| Formula | Symmetry | System | Functional | Volume [Å³/atom] | experiment |
|---|---|---|---|---|---|
| WHf3O8 | No. 65 | biaxially strained by -1% in the (001) plane | PET-MAD-S 1.6 (machine-learned potential) | 12.2 | - |
| BiLiGe2O6 | No. 123 | at 12 gigapascals | PET-OMat-S (machine-learned potential) | 10.3 | - |
| GeSi2O6 | No. 5 | biaxially strained by -4.5% in the (001) plane | CHGNet 0.3.0 (machine-learned potential) | 12.9 | - |
| TiWS3Se | No. 156 | at 3 gigapascals | rev-vdW-DF2 | 17.9 | - |
| MgZnAsBr | R3m | - | DFT (PBEsol) | 27.1 | - |
| Ti3NbSi2Ge2 | No. 47 | +0.75% [001] uniaxial strain | DFT-LDA | 14.9 | - |
| hexagonal NiTe | - | - | DFT (PBE) | 18.6 | volume = 18.45 Å³/atom (diffraction) |
| AsCl5 | P21/c | - | optB88-vdW | 28.2 | - |
| Nb2CN | No. 59 | -1% [001] uniaxial strain | DFT (PBEsol) | 10.7 | - |
| SnRbCsI6 | No. 216 | +0.75% [111] uniaxial strain | DFT (PBEsol) | 42.5 | - |
| In3PSb2 | No. 119 | - | DFT (PBE) | 32.9 | - |
| CoKF3 | No. 123 | at 1.5 gigapascals | DFT (PBEsol) | 12.9 | CoKF3 (Pm-3m) at ambient pressure: volume = 13.49 Å³/atom (diffraction) |